C18H15Br2NO2 (space group Pc)
functional: r²SCAN+rVV10
volume per atom: 10.8 Å³ per atom

K2LiFeCl6 (space group Fm-3m)
functional: r²SCAN+U
volume per atom: 23.9 Å³ per atom

Cs2TlCuF6 (space group I4/mmm)
functional: r²SCAN+U
volume per atom: 17.7 Å³ per atom

Li6NpO6 (space group R-3m)
functional: r2SCAN
volume per atom: 11.3 Å³ per atom

Li2YbGeO2S2 (space group C2)
functional: r2SCAN
volume per atom: 15.7 Å³ per atom

Cs2(SH)Cl (space group P4/nmm)
functional: r²SCAN+rVV10
volume per atom: 29.0 Å³ per atom

C10H8BrNO2 (space group P-1)
functional: r²SCAN+rVV10
volume per atom: 10.3 Å³ per atom
expt.: volume 10.94 Å³/atom (diffraction)

Ir2Al3 (space group P-3m1)
functional: r2SCAN
volume per atom: 15.5 Å³ per atom

RaMnS3 (space group P63/mmc)
functional: r2SCAN
volume per atom: 23.3 Å³ per atom

CsTmMnTe3 (space group Cmcm)
functional: r²SCAN+rVV10
volume per atom: 35.4 Å³ per atom

Hf2Te (space group C2/m)
functional: r2SCAN
volume per atom: 24.1 Å³ per atom

SrCu2Sn2 (space group P4/nmm)
functional: r2SCAN
volume per atom: 22.1 Å³ per atom

K3NaTh2O6 (space group C2/c)
functional: r2SCAN
volume per atom: 17.8 Å³ per atom
expt.: volume 17.76 Å³/atom (diffraction)

Ba2CuAu3As4 (space group P-4m2)
functional: r2SCAN
volume per atom: 22.6 Å³ per atom

Nb2NiGe2 (space group C2/m)
functional: r2SCAN
volume per atom: 15.1 Å³ per atom

BiAlO3 (space group P4mm)
functional: r2SCAN
volume per atom: 11.8 Å³ per atom

Rb2MgZnF6 (space group P4/mmm)
functional: r2SCAN
volume per atom: 13.6 Å³ per atom

Cs3Pm2YS6 (space group C2/m)
functional: r²SCAN+rVV10
volume per atom: 29.8 Å³ per atom

Cs2NaTlCl4 (space group P2/m)
functional: r²SCAN+rVV10
volume per atom: 33.6 Å³ per atom

Sr3Ag2Sb3 (space group Cmcm)
functional: r²SCAN+rVV10
volume per atom: 29.0 Å³ per atom

KLi4Zn3F12 (space group Im-3)
functional: r2SCAN
volume per atom: 10.4 Å³ per atom

La3Sn7 (space group Cmmm)
functional: r2SCAN
volume per atom: 28.9 Å³ per atom
expt.: volume 28.15 Å³/atom (293 K, diffraction)

VMoRh (space group P4/nmm)
functional: r2SCAN
volume per atom: 14.3 Å³ per atom

TiPt9Zn2 (space group P4/mmm)
functional: r2SCAN
volume per atom: 14.8 Å³ per atom